Benchmark for hexagonal ZnIn2S4 (P-3m1)

Lattice constant c
- calculated, HSE06+D3: 25.07 Å
- calculated, r2SCAN+D3(BJ): 24.78 Å
- expt.: 24.68 Å (polytype IIa, 300 K)

Volume
- calculated, r2SCAN+rVV10: 23.11 Å³/atom
- calculated, rev-vdW-DF2: 23.42 Å³/atom
- calculated, PET-OMat-S+D3(BJ) (machine-learned potential): 23.2 Å³/atom
- calculated, r2SCAN+D3(BJ): 23.05 Å³/atom
- calculated, HSE06+D3: 22.33 Å³/atom
- expt.: 22.63 Å³/atom (diffraction)

Lattice constant a
- calculated, r2SCAN+D3(BJ): 3.881 Å
- calculated, HSE06+D3: 3.889 Å
- expt.: 3.85 Å (structure determination)